Computed values

Within PET-OMAD-S (machine-learned potential), Pd2Al3Sn (Pn-3m, No. 224) is found to have a K_0 of 105 GPa.
Within SevenNet-l3i5+D3(BJ) (machine-learned potential), ScBiO2I2 (P4mm) is found to have a K_0 of 36 GPa.
Ti6Al2N (Fm-3m) was studied in GGA-PBEsol, where its K_0 equals 144 GPa.
In the lab, TaB2 (AlB2-type hexagonal, P6/mmm) shows a bulk modulus of 336.3 GPa (powder, equation of state from high-pressure X-ray diffraction). tantalum diboride (TaB2) (Pmmn, No. 59) was studied in BEEF-vdW, where its K_0 equals 251 GPa.
Within PET-MAD-S 1.6 (machine-learned potential), HfNb5 (C2/m) is found to have a K_0 of 118 GPa.
Within PET-OMAD-S (machine-learned potential), CdZn3Pb2O8 (R-3m, No. 166) is found to have a K_0 of 136 GPa.
La6As2SbP3 (C2/m, No. 12) was studied in MACE-MPA-0 (machine-learned potential), where its K_0 equals 63 GPa.
HfZrRh2P2 (R3m, No. 160) was studied in PET-MAD-S 1.6+D3(BJ) (machine-learned potential), where its K_0 equals 145 GPa.
CuTlSe2 (P-4m2, No. 115) was studied in LDA, where its K_0 equals 64 GPa.
Within PET-OMat-S (machine-learned potential), Ta3Zn (Pm-3n) is found to have a K_0 of 155 GPa.
Within PET-MAD-S 1.6 (machine-learned potential), CdAl2Te4 (P-42m, No. 111) is found to have a K_0 of 33 GPa.
Within HSE, Ta6NiPt (Pm-3, No. 200) is found to have a K_0 of 230 GPa.